crystal & symmetry & case & method & remark & result & observed \\
\hline
AlGa$_5$Sb$_6$ & P3m1, No. 156 & - & r²SCAN & - & a-axis length 4.347 Å; lattice parameter c 21.23 Å; D$_{calc}$ 5.286 g/cm3; average nearest-neighbor distance 2.656 Å; distance from antimony to the closest atom in its first coordination shell 2.650 Å; longest Sb–neighbour distance in the first coordination sphere 2.674 Å & - \\
rubidium hydroxide & P2$_1$/m, No. 11 & +0.75% biaxial strain parallel to (010) & GW (G0W0@PBE) & - & calculated VBM–CBM gap 5.76 eV & - \\
SnPbSSe & R3m, No. 160 & -0.8% biaxial strain parallel to (0001) & LAK & doubtful: it relaxed to a cell whose proportions differ from the given one's by over 8% & energy relative to the unstrained structure 0.714 meV per atom; average of the two in-plane principal stresses (tension taken as positive) -0.475 GPa & - \\
PbCdS$_2$ & P4/mmm, No. 123 & - & PET-OMat-S (machine-learned potential) & - & mean atomic volume 24.1 Å3/atom & - \\
AgCuAl2 & R3m & +2% biaxial strain in the (11-20) plane, other dimensions held & EAM (force field) & - & energy relative to the unstrained structure 8.887 meV per atom; average of the two in-plane principal stresses (tension taken as positive) 4.239 GPa & - \\
tetradymite-type Sb2SeTe2 & R-3m & +2.25% uniaxial strain along [11-20], other dimensions held & SevenNet-0+D3(BJ) (machine-learned potential) & without LO-TO splitting & highest Γ-point phonon frequency 171 cm^-1 & unstrained Sb2SeTe2 (rhombohedral tetradymite-type, R-3m): highest zone-centre phonon 168 cm⁻¹ (300 K, polarised micro-Raman) \\
TlCsBr$_2$ & P-3m1, No. 164 & - & PBEsol & - & Debye characteristic temperature from elastic data 104.0 K & - \\
Ag$_2$AuIrLu$_4$ & R-3m, No. 166 & [0001] axis strained uniaxially by -2.4% & PBEsol & - & avg. transverse strain ε$_T$ 0.732 % & - \\